{"formula": "Zn5Ge", "sg": "C2/m", "xc": "PET-OMat-S (machine-learned potential)", "cell volume per atom [A^3/atom]": 16.0}
{"formula": "V2CSn", "sg": "R-3m", "xc": "LDA", "cell volume per atom [A^3/atom]": 13.0}
{"formula": "TaSi2", "sg": "Cmcm", "xc": "r²SCAN+SOC", "cell volume per atom [A^3/atom]": 14.9, "experimental value": "TaSi2 (P6422): volume = 14.47 Å³/atom (diffraction)"}
{"formula": "CaF2-type FeSi2", "case": "(111) plane strained biaxially by -0.5%", "xc": "PBEsol", "cell volume per atom [A^3/atom]": 12.8, "experimental value": "unstrained FeSi2 (P4/mmm): volume = 12.47 Å³/atom (diffraction)"}
{"formula": "Ba2 Hf1 O6 Ta1", "sg": "Fm-3m, #225", "xc": "PBEsol", "cell volume per atom [A^3/atom]": 13.9}
{"formula": "Ga1 Mo6 Pt1", "sg": "Pm-3, #200", "xc": "HISS+SOC", "cell volume per atom [A^3/atom]": 14.9}
{"formula": "B2 PdCu", "case": "(111) plane strained biaxially by -1%", "xc": "LDA", "cell volume per atom [A^3/atom]": 12.5, "experimental value": "unstrained PdCu (Pm-3m): volume = 13.34 Å³/atom (diffraction)"}
{"formula": "ZnHfN2", "sg": "P3m1", "xc": "rev-vdW-DF2", "cell volume per atom [A^3/atom]": 12.1}
{"formula": "Ir2 Nd1", "sg": "Fd-3m, #227", "xc": "PBEsol", "remark": "doubtful", "cell volume per atom [A^3/atom]": 17.8, "experimental value": "volume = 18.33 Å³/atom (diffraction)"}
{"formula": "Ca1 Ge4 O9", "sg": "C2, #5", "case": "(010) plane strained biaxially by +0.5%", "xc": "r2SCAN", "cell volume per atom [A^3/atom]": 12.2}
{"formula": "As5 B1 Ga3 In1", "sg": "Cm, #8", "xc": "PET-MAD-S 1.6 (machine-learned potential)", "cell volume per atom [A^3/atom]": 21.7}
{"formula": "galena (PbS)", "case": "(111) plane strained biaxially by -1%", "xc": "PET-OMAD-S (machine-learned potential)", "cell volume per atom [A^3/atom]": 25.5, "experimental value": "unstrained PbS (Fm-3m): volume = 26.15 Å³/atom (diffraction)"}